Calculated properties

formula & symmetry & case & theory & remark & result & experiment \\
\hline
Ge$_2$LaPdSi & I4mm, no. 107 & (100) surface plane, 6.7 Å film & DFT-HSE06 & doubtful: it includes the strain energy of another functional's geometry & E$_{surf}$ 0.94 J m⁻² & - \\
Mg2STe & R3m & neutral Mg vacancy (next to 1 S and 3 Te), 64-atom cell & DFT-r2SCAN & - & mean outward displacement of first-shell atoms from the defect site -0.255 Å; max. displacement of host atoms 0.380 Å & - \\
In$_4$MgNi$_2$ & R$\bar{3}$m, no. 166 & (10$\bar{1}$1) surface plane, 3.7 Å film & DFT (LDA) & doubtful: it includes the strain energy of another functional's geometry & E$_{surf}$ 0.97 J m⁻² & - \\
AgCuY$_3$Zn & I4/mmm, no. 139 & - & DFT-PBEsol & - & density of states N(E) averaged over approximately E$_F$ ± 0.4 eV 0.863 states/eV per atom; G$_H$ 33.27 GPa; modulus of elasticity (Hill average) 86.76 GPa; maximum zone-centre phonon frequency ω$_{max}$ of the modelled cell 161.1 1/cm; polycrystalline Poisson's ratio ν (Hill average) 0.304; longitudinal sound speed in the polycrystalline material 4.285 km s⁻¹ & - \\
HfNbS$_2$Te$_2$ & P2/m, no. 10 & atomically thin sheet, 1 layer & HSE06+D3(BJ) & - & density of states N(E) averaged over approximately E$_F$ ± 0.2 eV 0.483 states/eV per atom & - \\
As$_2$Ba$_3$O$_2$Se$_6$ & P$\bar{3}$m1, no. 164 & - & MS1 & - & atomic volume 30.2 Å^3/atom & - \\
CMo$_2$ & Pnnm, no. 58 & (110) surface plane, 10.4 Å film & DFT-HSE06 & - & calculated bandgap 0.00 eV & bulk CMo2 (phase not stated): band gap 0 eV (a metal, no gap) \\
HfS$_2$Te$_2$Zr & C2/m, no. 12 & atomically thin sheet, 3 layers & MS-PBEl & - & work function Φ 4.95 eV & - \\
BaBe2N2 & I4/mcm & (101) surface, 4.7 Å film & DFT-r2SCAN & - & E$_{surf}$ 0.81 J m⁻² & - \\
Na2MgSnSe4 & I-4 & - & DFT-r2SCAN & - & formation energy per atom -1.06 eV atom⁻¹ & - \\
Cd$_2$S$_3$SeZn$_2$ & R3m, no. 160 & - & DFT-PBEsol & - & second-order elastic constant C$_{13}$ 44.27 GPa; second-order elastic constant C$_{33}$ 116.2 GPa; second-order elastic constant C$_{44}$ 19.28 GPa; polycrystalline Poisson's ratio ν (Hill average) 0.344; longitudinal sound speed in the polycrystalline material 4.433 km s⁻¹; aggregate shear-wave velocity V$_S$ 2.162 km s⁻¹ & - \\
Hf2SnS4Se2 & Cm & - & DFT (LDA) & - & calculated bandgap 0.65 eV & - \\
Ge$_2$Pt$_2$Sm & P4/nmm, no. 129 & (100) surface plane, 4.3 Å film & DFT-PBEsol & - & mean nearest-neighbour distance 2.563 Å; slab thickness between the outermost nuclei 2.810 Å; shortest interatomic distance 2.455 Å & - \\
Rh4Co5 & I4/mmm & Fe substituting for Co (next to 8 Co and 4 Rh), 1 in 15 & BEEF-vdW & doubtful: it includes the strain energy of another functional's geometry & ΔE$_{sub}$ -0.10 eV & - \\
AlFe$_2$Ge & Pm$\bar{3}$m, no. 221 & $\mathrm{As_{Ge}}$ defect (site 1 of 2), 1 in 8 & MACE-MPA-0 (machine-learned potential) & - & ΔE$_{sub}$ 0.15 eV & - \\
F$_6$MoNa & Fm$\bar{3}$m, no. 225 & (001) surface plane, 12.6 Å film & DFT-r2SCAN & - & E$_{surf}$ 0.01 J m⁻² & - \\
RhRuTe$_4$ & P2$_1$/c, no. 14 & (010) surface plane, 12.8 Å film & DFT-PBEsol & - & work function Φ 4.55 eV & - \\
Ni4CuSe8 & F-43m & (001) surface, 14.8 Å film & vdW-DF3-opt2 & - & density of states N(E) averaged over approximately E$_F$ ± 0.2 eV 0.600 states/eV per atom & - \\
Mn3Ge & P63/mmc & - & HISS & - & density of states N(E) averaged over approximately E$_F$ ± 0.2 eV 0.357 states/eV per atom; spin polarization near the Fermi level -27.29 %; maximum spin magnetic moment on a single atom 3.623 Bohr magnetons & ordered moment 2.2 μB (hexagonal, breathing kagome, for Mn, 10 K, polarized neutron diffraction) \\
NiCuIn3 & P3m1 & neutral In vacancy (next to 3 Cu, 6 In and 2 Ni), 30-atom cell & optPBE-vdW & doubtful & density of states N(E) averaged over approximately E$_F$ ± 0.4 eV 0.322 states/eV per atom & - \\
FeP & C2/m, no. 12 & - & PET-OMat-S (machine-learned potential) & - & bulk modulus B 193 GPa & FeP (MnP-type orthorhombic, Pnma): bulk modulus 205 GPa (high-pressure diffraction) \\
Au$_4$MgYZn$_2$ & - & film, in (11$\bar{2}$0) orientation,, about 9 Å thick, with Cd for the outermost Au & DFT-HSE06 & - & calculated bandgap 0.00 eV & - \\
C$_3$MoNbTa$_2$ & R3m, no. 160 & $\mathrm{Mn_{Ta}}$ defect (3-fold site), 1 in 8 & r2SCAN+rVV10 & - & ΔE$_{sub}$ 0.39 eV & - \\
Pt3CuAl6 & P3m1 & (11-20) surface, 8.4 Å film & DFT-r2SCAN & - & E$_{surf}$ 1.49 J m⁻² & - \\
Zr3Mo3N4 & R32 & - & DFT-r2SCAN & - & density of states N(E) averaged over approximately E$_F$ ± 0.4 eV 0.475 states/eV per atom & - \\
SrGeOSe2 & P212121 & - & DFT-PBEsol & - & formation energy per atom -1.46 eV atom⁻¹ & - \\
AuGaSr$_4$ & P4/mmm, no. 123 & (110) surface plane, 10.9 Å film & WC & - & work function Φ 1.66 eV & - \\
InNiRuZr & F$\bar{4}$3m, no. 216 & $\mathrm{Hf_{Zr}}$ defect, 1 in 8 & r2SCAN+SOC & - & ΔE$_{sub}$ -0.06 eV & - \\
CuGeAsS & R3m & (11-20) surface, 3.8 Å film & DFT-r2SCAN & - & CBM depth below vacuum 4.18 eV & - \\
Ge$_4$S$_3$Se & Pm, no. 6 & - & rVV10 & - & atomic volume 22.6 Å^3/atom & - \\
Cr$_3$Rh$_{20}$V & Fmm2, no. 42 & - & GAM & - & density of states N(E) averaged over approximately E$_F$ ± 0.4 eV 1.271 states/eV per atom & - \\
Ti3Pd2PtGe2Si & Amm2 & - & DFT (LDA) & doubtful: it includes the strain energy of another functional's geometry & formation energy per atom -0.83 eV atom⁻¹ & - \\